Q: What does vdW-DF-cx give for Sn2AsI in R-3m?
A: The average volume per atom is 30.0 Å³ per atom.

Q: What does DFT-r2SCAN give for Zr3N2O3 in Cmc21?
A: The average volume per atom is 14.4 Å³ per atom.

Q: What does SevenNet-l3i5 (machine-learned potential) give for trigonal CaBe2CS in P3m1, No. 156 (+2.4% (0001) biaxial strain)?
A: The average volume per atom is 13.5 Å³ per atom.

Task: estimate the SevenNet-0 (machine-learned potential) result for CsAs4F13 in I-4.
Answer: average volume per atom 18.2 Å³ per atom
Measurements on it find a volume of 17.10 Å³/atom (200 K, diffraction).

Task: estimate the Stillinger-Weber (force field) result for rhombohedral HgZnSeTe in R3m, No. 160.
Answer: average volume per atom 27.7 Å³ per atom

Task: estimate the DFT-PBE result for cubic NbNiCu2 in F-43m, No. 216.
Answer: average volume per atom 13.2 Å³ per atom

Q: What does DFT (LDA) give for cubic PbHfO3 (relaxed from Pm-3m)?
A: The average volume per atom is 13.6 Å³ per atom.
Measurements on PbHfO3 (Pbam) find a volume of 14.10 Å³/atom (100 K, diffraction).

Task: estimate the DFT (LDA) result for hexagonal MoNbS4 in P-6m2, No. 187.
Answer: average volume per atom 17.5 Å³ per atom

Task: estimate the EAM (force field) result for hexagonal TiAg in P-6m2, No. 187.
Answer: average volume per atom 17.7 Å³ per atom
In experiments on TiAg (P4/mmm), the volume is 17.17 Å³/atom (diffraction).

Q: What does MACE-MPA-0 (machine-learned potential) give for AlCo in P-6m2?
A: The average volume per atom is 12.1 Å³ per atom.

Task: estimate the SCAN result for Mg3HgO4 in Cmmm.
Answer: average volume per atom 10.7 Å³ per atom

Q: What does SevenNet-l3i5+D3(BJ) (machine-learned potential) give for rhombohedral ScLaBiFeO6 in R3, No. 146 (+1.6% (0001) biaxial strain)?
A: The average volume per atom is 13.1 Å³ per atom.